LiHgSeH (R-3m) by PET-OMat-S (machine-learned potential) → mean atomic volume 18.9 Å³/atom
orthorhombic Li₂MgBr₄ (Cmmm, orthorhombic), +0.8% [010] uniaxial strain by PBEsol → mean atomic volume 23.0 Å³/atom
C26H16Se2 (P21/c) by r2SCAN+D3(BJ) → mean atomic volume 10.3 Å³/atom
monoclinic BaTi₂O₅ (C2/m, monoclinic), at 4 GPa by MACE-MPA-0 (machine-learned potential) → mean atomic volume 12.8 Å³/atom [lab value: BaTi2O5 (C2/m) at ambient pressure: volume 12.68 Å³/atom (diffraction)]
tetragonal CaZn₂As₂ (P4/nmm, tetragonal) by PBEsol → mean atomic volume 20.0 Å³/atom [lab value: CaZn2As2 (P-3m1): volume 21.03 Å³/atom (diffraction)]
Nb3In (Pm-3n), -1% biaxial strain in the (001) plane by PET-OMAD-S (machine-learned potential) → mean atomic volume 18.1 Å³/atom [lab value: unstrained Nb3In (Pm-3n): volume 18.64 Å³/atom (diffraction)]
Cs2InBr5 (P4/mmm) by LDA → mean atomic volume 37.2 Å³/atom
orthorhombic Ag₂PdO₂ (Immm, orthorhombic), (010) in-plane biaxial strain of -2% by r2SCAN → mean atomic volume 13.3 Å³/atom [lab value: unstrained Ag2PdO2 (Immm): volume 13.56 Å³/atom (diffraction)]
rhombohedral CaMgPH (R3̄m, rhombohedral) by r2SCAN → mean atomic volume 18.5 Å³/atom
monoclinic MnCr₂Co₃ (C2/m, monoclinic) by MACE-MPA-0 (machine-learned potential) → mean atomic volume 10.9 Å³/atom
trigonal RaP₂O₆ (P3̄1m, trigonal) by PET-MAD-S 1.6 (machine-learned potential) → mean atomic volume 12.3 Å³/atom
tetragonal KMg₄PAs₂ (P4/mmm, tetragonal), at 3 GPa by r2SCAN → mean atomic volume 22.7 Å³/atom
RhSn2 (I4/mcm), -1% biaxial strain in the (110) plane by PBEsol → mean atomic volume 19.2 Å³/atom [lab value: unstrained RhSn2 (I4/mcm): volume 19.37 Å³/atom (diffraction)]
orthorhombic La₈IrRuZn₆ (Cmmm, orthorhombic) by PBEsol → mean atomic volume 24.2 Å³/atom
trigonal GeWS₂Se₂ (P3̄m1, trigonal) by r2SCAN+rVV10 → mean atomic volume 20.2 Å³/atom
double perovskite Sr₂AlTaO₆ (Fm3̄m, cubic) by r2SCAN → mean atomic volume 11.8 Å³/atom
orthorhombic Al₂TiO₅ (Pnnm, orthorhombic), (010) in-plane biaxial strain of +1% by r2SCAN → mean atomic volume 11.8 Å³/atom
tetragonal TiSiO₄ (I4₁/a, tetragonal), +3% [110] uniaxial strain by PBEsol → mean atomic volume 8.9 Å³/atom
tetragonal NbRuCu (I4mm, tetragonal) by MACE-MPA-0 (machine-learned potential) → mean atomic volume 14.9 Å³/atom
orthorhombic Sc₄TeS₂ (Cmcm, orthorhombic), (010) in-plane biaxial strain of +1% by PBEsol → mean atomic volume 19.9 Å³/atom
monoclinic Ir₂Ga₅ (C2/c, monoclinic), -1% [010] uniaxial strain by PBEsol → mean atomic volume 15.9 Å³/atom
tetragonal Fe₇Co₅PtNi (P4mm, tetragonal), at 10 GPa by PBEsol → mean atomic volume 10.8 Å³/atom
CoPd6Al (P4/mmm) by EAM (force field) (remark: not the ground state) → mean atomic volume 14.6 Å³/atom
WCo4Al5 (P4/mmm) by PET-OMat-S (machine-learned potential) → mean atomic volume 12.4 Å³/atom
monoclinic Sr₂FeNbO₆ (C2/m, monoclinic), +1.2% [010] uniaxial strain by SevenNet-0 (machine-learned potential) (remark: not the ground state) → mean atomic volume 13.0 Å³/atom
rhombohedral CaSiF₆ (R3̄, rhombohedral), +1% [0001] uniaxial strain by HSE06 (remark: doubtful: the pseudopotential, basis or grid may have caused an error) → mean atomic volume 15.0 Å³/atom
cubic TiIr₂ (Fd3̄m, cubic) by optB88-vdW → mean atomic volume 16.1 Å³/atom
orthorhombic MnNi₅ (Cmmm, orthorhombic) by PBEsol → mean atomic volume 10.7 Å³/atom
rhombohedral ScPd₂Ga₄ (R3̄m, rhombohedral), +2% [112̄0] uniaxial strain by HSE06 → mean atomic volume 16.9 Å³/atom
B1 AmP by r2SCAN → mean atomic volume 24.1 Å³/atom [lab value: volume 23.29 Å³/atom (diffraction)]
YTlSeTe (P-6m2) by B3LYP → mean atomic volume 33.9 Å³/atom
UCoGa (P-62m) by PBEsol → mean atomic volume 15.7 Å³/atom